DFT results

Calculations on Ag2MgSe4Si (space group I-4) with PET-MAD-S 1.6 (machine-learned potential) yield an enthalpy of formation of -0.62 eV/atom.

With r2SCAN, we obtain for ordered MgSn0.5Si0.5N2 (space group I-4) a minimum optical phonon frequency ω_min at the Γ point (imaginary modes negative) of 235.5 cm⁻¹, an average ε∞ of 4.805, a mean long-wavelength refractive index of 2.192 and a linear birefringence (e-ray index minus o-ray index) of 0.083.

With r2SCAN, we obtain for CdZnSeTe (space group I212121) (at 2 GPa) an average volume per atom of 27.5 Å^3/atom.

With AM05, we obtain for AgClCs2 (space group Cmcm) a theoretical energy gap of 0.00 eV.

With r2SCAN, we obtain for ordered Mg0.25Zn0.75S0.75Te0.25 (space group Pmn2_1) (remark: without LO-TO splitting) a maximum zone-center phonon frequency (no LO-TO splitting) of 349 cm⁻¹.

Calculations on HgTl2PbBr4 (space group C2/m) with LAK yield a hole effective mass mh* harmonically averaged over directions of 0.564 mₑ.

Calculations on GaAlAsBi (space group R3m) with HSE06 (remark: doubtful: it includes the strain energy of another functional's geometry) yield an enthalpy of formation of -0.22 eV/atom.

With r2SCAN, we obtain for AsGa5N4 (space group Imm2) an enthalpy of formation of -0.41 eV/atom.

With HSE06, we obtain for In3GaAl2N6 (space group P3m1) (-1.2% biaxial strain in the (0001) plane) (remark: without LO-TO splitting) a maximum zone-center phonon frequency (no LO-TO splitting) of 824 cm⁻¹.

Calculations on ordered ZrMoAl0.75Ga0.25 (space group Amm2) with HSE06 yield an average volume per atom of 17.9 Å^3/atom.

With r2SCAN, we obtain for Cu2S3Si (space group Imm2) (-2.25% biaxial strain in the (010) plane, other dimensions held) a theoretical energy gap of 0.55 eV. When unstrained Cu2S3Si (Cc) is measured, the band gap is 2.56 eV (powder).

Calculations on tetragonal Ni3Ta (-3.6% biaxial strain in the (001) plane, other dimensions held) with EAM (force field) yield a minimum optical phonon frequency ω_min at the Γ point (imaginary modes negative) of 177.9 cm⁻¹.